Compound & Space group & observed & Theory & Remark & Elastic modulus C$_{33}$ [GPa] & Elastic modulus C$_{44}$ [GPa] & Elastic modulus C$_{66}$ [GPa] \\
\hline
geikielite (MgTiO3) & R-3 & - & HSE06+D3 & - & 299 & 93.1 & 105 \\
tistarite (titanium(III) oxide) & - & - & AM05 & - & 330 & 96.7 & 87.5 \\
cubic trivanadium silicide & - & C44 80.9 GPa (300 K) & hybrid DFT (HSE06) & - & 312 & 64.3 & 64.3 \\
half-Heusler ErPdSb & - & - & OFR2 & - & 166 & 54.3 & 54.3 \\
A-type lanthanum oxide & - & - & HSE06+D3 & - & 139 & 73.4 & 47.1 \\
Ba2YCu4O8 & Cmmm & - & PBE+D3 & - & 184 & 13.1 & 52.9 \\
rock-salt palladium hydride & - & - & optB88-vdW & - & 191 & 56.5 & 56.5 \\
δ-MoN & P63mc & - & vdW-DF3-opt2 & - & 757 & 270 & 180 \\
niobium tin carbide MAX phase & P6$_3$/mmc & - & optB88-vdW & - & 249 & 99.3 & 74.7 \\
FeCr2O4 & Fd-3m & C44 116.7 GPa (chromite, single crystal, 298 K) & optB86b-vdW & - & 247 & 70.4 & 70.4 \\
niobium iron antimonide half-Heusler & - & - & r2SCAN+D4 & - & 348 & 73.4 & 73.4 \\
rock-salt nickel oxide & - & C44 105 GPa (298 K, ultrasonic) & rVV10 & - & 337 & 61.1 & 61.1 \\
chalcopyrite copper gallium sulfide & I$\bar{4}$2d & - & MS2 & - & 116 & 50.3 & 51.0 \\
NaI & Fm-3m & C44 7.4 GPa (295 K) & DFT (PBE) & - & 29.6 & 7.0 & 7.0 \\
NaOsO$_3$ & Pnma & - & r2SCANh & - & 280 & 77.1 & 83.1 \\
Be3Al2Si6O18 & P6/mcc & C33 265 GPa (beryl, single crystal, 298 K, sea green beryl), C44 66.1 GPa (hexagonal, single crystal, 298 K), C66 97.25 GPa (beryl) & BLYP & - & 261 & 60.7 & 83.2 \\
CsCl-type TiFe & - & C44 74.9 GPa (B2 (CsCl type), ultrasonic resonance and velocity) & vdW-DF-cx & - & 414 & 78.6 & 78.6 \\
monazite cerium phosphate & - & - & revPBE & - & 109 & 41.9 & 41.1 \\
barium manganese fluoride (BaMnF$_4$) & Cmc2$_1$ & - & hybrid DFT (HSE06) & - & 73.9 & 19.5 & 21.3 \\
CeNiC$_2$ & Amm2 & - & vdW-DF-cx & - & 254 & 112 & 66.3 \\
CuSe$_3$Br & Pmna & - & PBE0 & - & 43.6 & 12.4 & 5.5 \\
thallium arsenic selenide (Tl$_3$AsSe$_3$) & R3m & C33 37.2 GPa (acoustic velocity), C44 8.15 GPa (acoustic velocity) & PBE0 & - & 19.0 & 4.6 & 4.5 \\
hcp Mg & P63/mmc & C33 61.7 GPa (single crystal, 298 K, adiabatic, ultrasonic pulse), C44 16.4 GPa (hcp, single crystal), C66 16.8 GPa ((C11-C12)/2 from experimental constants quoted from the AIP Handbook) & optB86b-vdW & - & 62.0 & 17.4 & 16.8 \\
CaB$_3$O$_3$(OH)$_5$·4H$_2$O & P2$_1$/c & - & vdW-DF3-opt2 & it relaxed far from the starting structure & 55.9 & 27.4 & 16.3 \\
zinc-blende gallium arsenide & F$\bar{4}$3m & C44 59.4 GPa (zincblende, single crystal, pure) & hybrid DFT (HSE06) & - & 117 & 60.2 & 60.2 \\
Ca2MgSi2O7 & P-421m & C33 151 GPa (295 K, piezoelectric resonance), C44 30 GPa (295 K, piezoelectric resonance), C66 54 GPa (295 K, piezoelectric resonance) & revPBE+D3 & - & 154 & 26.8 & 58.4 \\
dicalcium cuprate (Ca$_2$CuO$_3$) & Immm & - & DFT (PBEsol) & - & 279 & 104 & 40.0 \\
bcc cesium & - & C44 1.48 GPa (bcc, single crystal, 78 K) & r2SCAN+D3 & - & 2.3 & 1.3 & 1.3 \\
α-zirconium tungstate & - & C44 29.4 GPa (0 K, resonant ultrasound) & vdW-DF-cx & - & 146 & 25.0 & 25.0 \\
ZnWO4 & P2/c & - & rev-vdW-DF2 & - & 278 & 65.4 & 25.4 \\
Cr3C2 & Pnma & - & vdW-DF3-opt2 & - & 517 & 238 & 250 \\
rock-salt cesium fluoride & Fm$\bar{3}$m & C44 7.75 GPa (300 K) & rVV10 & - & 58.5 & 7.0 & 7.0 \\